Calculated properties

compound; symmetry; theory; remark; result; experiment
tetragonal Zn₃P₂; -; vdW-DF-cx; -; "lattice constant a 8.025 Å; lattice constant c 11.278 Å"; a = 8.097, c = 11.45 Å (tetragonal)
chalcopyrite SnCdAs₂; #122; rev-vdW-DF2; -; "lattice constant a 6.168 Å; lattice constant c 12.100 Å"; a = 6.092 Å (chalcopyrite, X-ray diffraction)
perovskite CaCsCl₃; -; B3LYP; -; lattice constant a 5.502 Å; a = 5.396 Å (perovskite)
InGdBa₂Se₅; #36; GGA-PBEsol; -; "lattice constant a 4.262 Å; lattice constant b 18.657 Å; lattice constant c 13.157 Å"; a = 4.269, b = 18.79, c = 13.269 Å (153 K, diffraction, on the paper's own axes)
cubic Hf3N4; I-43d; r2SCAN+D3; -; lattice constant a 6.682 Å; a = 6.702 Å (powder)
chalcopyrite CuInSe2; I-42d; HSE; -; "lattice constant a 5.827 Å; lattice constant c 11.725 Å"; a = 5.77, c = 11.55 Å (experimental value quoted from Hahn et al.)
Ga4SnS7; Pc; revPBE+D3; D3 may have made this false; "lattice constant a 7.251 Å; lattice constant b 6.287 Å; lattice constant c 12.327 Å; cell angle β 106.13 degrees"; a = 7.269, b = 6.361, c = 12.408 Å (293 K, X-ray diffraction, on the paper's own axes)
VAgCs₂S₄; #70; HSE; -; "lattice constant a 5.886 Å; lattice constant b 14.241 Å; lattice constant c 24.650 Å"; a = 5.846, b = 13.943, c = 24.241 Å (diffraction, on the paper's own axes)
Nb2SnC MAX phase; P63/mmc; OFR2; -; "lattice constant a 3.261 Å; lattice constant c 13.694 Å"; a = 3.24, c = 13.8 Å (MAX phase)
alpha-W; -; r2SCAN0; -; lattice constant a 3.157 Å; a = 3.165 Å (bcc, hydrogen annealed at 1400 C)
PbCuAsS3; Pmn21; GGA-PBE; -; "lattice constant a 7.693 Å; lattice constant b 8.211 Å; lattice constant c 9.075 Å"; a = 7.636, b = 8.081, c = 8.747 Å (diffraction, on the paper's own axes)
Cu₄KAsS₄; #4; vdW-DF-cx; -; "lattice constant a 6.458 Å; lattice constant b 6.305 Å; lattice constant c 9.500 Å; cell angle β 102.28 degrees"; -
Sr5Nb4O15; P-3c1; B3LYP; -; "lattice constant a 5.706 Å; lattice constant c 23.268 Å"; a = 5.666, c = 22.968 Å (293 K, diffraction)
CdBi₂S₄; #12; HSE; -; "lattice constant a 13.188 Å; lattice constant b 3.980 Å; lattice constant c 15.021 Å; cell angle β 115.16 degrees"; a = 13.12, b = 3.986, c = 14.623 Å (single crystal, 296.2 K, single-crystal X-ray diffraction, on the paper's own axes)
Eu₂O₆S; #15; optB86b-vdW; -; "lattice constant a 13.654 Å; lattice constant b 4.222 Å; lattice constant c 8.187 Å; cell angle β 107.84 degrees"; -
cubic vacancy-ordered double perovskite Rb₂TeI₆; -; revPBE; -; lattice constant a 12.427 Å; -
alpha-CuSCN; -; r²SCAN; -; "lattice constant a 6.581 Å; lattice constant b 10.969 Å; lattice constant c 7.146 Å"; a = 6.662, b = 10.994, c = 7.224 Å (diffraction, on the paper's own axes)
EuIG (Fe₅Eu₃O₁₂); -; PBE+U; -; lattice constant a 12.632 Å; a = 12.52 Å (garnet, 298 K)
YbCl₂; #61; LDA; -; "lattice constant a 6.438 Å; lattice constant b 12.496 Å; lattice constant c 6.716 Å"; a = 6.7, b = 13.18, c = 6.96 Å (diffraction, on the paper's own axes)
tetragonal U₃Si; -; BLYP; -; "lattice constant a 6.186 Å; lattice constant c 8.734 Å"; a = 6.03, c = 8.696 Å (δ, phase stable below 765 C)
rocksalt LaN; -; revPBE; -; lattice constant a 5.337 Å; a = 5.3 Å (NaCl type)
hexagonal La₂O₂S; -; BLYP; -; "lattice constant a 4.120 Å; lattice constant c 7.077 Å"; a = 4.052 Å (powder XRD)
CeAl2; Fd-3m; HSE; -; lattice constant a 8.075 Å; a = 8.06 Å (C15 (Cu2Mg type), diffraction)
KYbSiS4; P21; AM05; -; "lattice constant a 6.394 Å; lattice constant b 6.502 Å; lattice constant c 8.688 Å; cell angle β 107.39 degrees"; a = 6.316, b = 6.557, c = 8.571 Å (single crystal, 298 K, single-crystal X-ray diffraction, on the paper's own axes)
Mo₂FeRbO₈; #164; r2SCANh; -; "lattice constant a 5.685 Å; lattice constant c 7.461 Å"; a = 5.69, c = 7.48 Å
rocksalt ZrN; #225; LDA; -; lattice constant a 4.525 Å; a = 4.577 Å (fcc)
Sc₅Ge₃; #193; r2SCAN+rVV10; -; "lattice constant a 7.918 Å; lattice constant c 5.877 Å"; a = 7.94, c = 5.88 Å (hexagonal)
Pt₂B; #194; r2SCAN0; -; "lattice constant a 2.904 Å; lattice constant c 10.313 Å"; -
GaTiCo₂; #225; GGA-PBEsol; -; lattice constant a 5.754 Å; a = 5.848 Å (diffraction)
CdNa₂Ge₂S₆; #9; BEEF-vdW; -; "lattice constant a 7.433 Å; lattice constant b 12.821 Å; lattice constant c 11.833 Å; cell angle β 98.28 degrees"; -
ferroelectric Sn₂P₂S₆; -; r²SCAN; -; "lattice constant a 6.601 Å; lattice constant b 7.577 Å; lattice constant c 11.885 Å; cell angle β 123.88 degrees"; a = 9.378, b = 7.488, c = 6.513 Å (ferroelectric monoclinic Pn, Pn setting, x-ray diffraction, on the paper's own axes)
Bi₇O₅F₁₁; #5; HSE06+D3; -; "lattice constant a 13.448 Å; lattice constant b 5.482 Å; lattice constant c 9.111 Å; cell angle β 95.78 degrees"; a = 13.524, b = 5.529, c = 9.189 Å (293 K, powder X-ray diffraction, on the paper's own axes)